DFT results

Task: estimate the DFT-PBEsol result for PrCu9Cd2 (No. 127).
Answer: volume 14.2 A^3/atom

Task: estimate the DFT-PBEsol result for Na3AuCo4O8 (No. 44).
Answer: heat of formation -1.16 eV per atom

Q: What does DFT (r2SCAN) give for Sn3Ge2 (No. 8)?
A: The a-axis lattice constant is 14.59 Å, the unit-cell parameter b is 4.399 Å and the c is 10.74 Å.

Task: estimate the MACE-MPA-0 (machine-learned potential) result for a lead substitutional on indium (PbIn) (11-fold site) in BaAu4In6 (No. 187) (on 1 of 18 sublattice sites).
Answer: energy of substitution 0.34 eV

When GaS (3-layer polytype, R-3m) is measured, the band gap is 2.55 eV (film, room-temperature photoluminescence).
Q: What does HSE06+D3(BJ) give for Cd substituting for Ga in GaS (R-3m) (1 in 14)?
A: The calculated width of the largest electronic gap close to EF is 2.092 eV and the calculated gap between the highest occupied and lowest unoccupied levels is 0.000 eV.

Q: What does hybrid DFT (HSE06) give for a barium substitutional on lanthanum (BaLa) in infinite-layer LaNiO2 (on 1 of 8 sublattice sites) (remark: doubtful)?
A: The net spin magnetisation per cell is 6.923 Bohr magnetons and the maximum site-projected spin moment is 0.902 Bohr magnetons.

Q: What does DFT-PBEsol give for Sc3Ru2Pt (No. 123)?
A: The elastic constant C33 is 258.3 GPa, the elastic constant C44 is 57.12 GPa, the νH is 0.324, the longitudinal sound velocity vl (polycrystalline) is 5.157 km s⁻¹, the transverse sound velocity vt of the polycrystalline aggregate is 2.631 km s⁻¹ and the ΘD (elastic) is 346.5 K.

Task: estimate the DFT (LDA) result for Au substituting for Co (next to 6 Co and 6 Ru) in Ru2IrCo2 (R3m) (25% Au) (remark: doubtful).
Answer: net spin magnetisation per cell 2.541 Bohr magnetons

Q: What does DFT-PBEsol give for PdPtOCl2 (No. 15)?
A: The volume is 20.0 A^3/atom.

Task: estimate the DFT (r2SCAN) result for a thin film exposing the (010) face of Pt5Ni (≈12 Å thick, Pt → Pd substitution at the outermost Pt sites).
Answer: density of states within about 0.2 eV of the Fermi energy 1.289 states/eV per atom, spin polarization around the Fermi energy -32.48 % and maximum site-projected spin moment 1.114 Bohr magnetons

Measurements on LaSb2 (Cmce) find a band gap of 0 eV (a metal, no gap).
Q: What does HISS give for LaSb2 (lanthanum diantimonide) (No. 14)?
A: The calculated VBM–CBM gap is 0.00 eV.

Q: What does TASK give for the (0 1 0) face of Y2IrSi (No. 38) (d_slab = 10.3 Å)?
A: The work function is 3.43 eV.

Q: What does N12 give for a tantalum substitutional on molybdenum (TaMo) in Chevrel-phase NpMo6Se8 (on 1 of 12 sublattice sites)?
A: The density of states within about 0.4 eV of the Fermi energy is 0.612 states/eV per atom, the spin polarization around the Fermi energy is 43.90 %, the net spin magnetisation per cell is 7.484 Bohr magnetons and the maximum site-projected spin moment is 3.875 Bohr magnetons.

Task: estimate the DFT (r2SCAN) result for Ba2Cu6P3 (No. 189).
Answer: a-axis lattice constant 7.849 Å, c 4.125 Å, ρ_calc 5.649 g/cm^3, mean NN distance 2.481 Å and shortest interatomic contact 2.268 Å

Q: What does PET-OMAD-S (machine-learned potential) give for Ag7Zn2Ga2 (No. 44) (remark: doubtful: it relaxed to a cell whose proportions differ from the given one's by over 8%)?
A: The VRH shear modulus G is 18.65 GPa, the Hill Young's modulus EH is 52.62 GPa, the νH is 0.410, the longitudinal sound velocity vl (polycrystalline) is 3.593 km s⁻¹, the transverse sound velocity vt of the polycrystalline aggregate is 1.401 km s⁻¹ and the ΘD (elastic) is 186.5 K.

Task: estimate the DFT (r2SCAN) result for a cobalt substitutional on ruthenium (CoRu) in TiRuAl5 (No. 123) (on 1 of 4 sublattice sites).
Answer: a-axis lattice constant 4.094 Å, c 6.596 Å, average distance from the dopant site to its 8 nearest neighbors 2.415 Å and per-atom volume change ΔV/V0 -1.383 %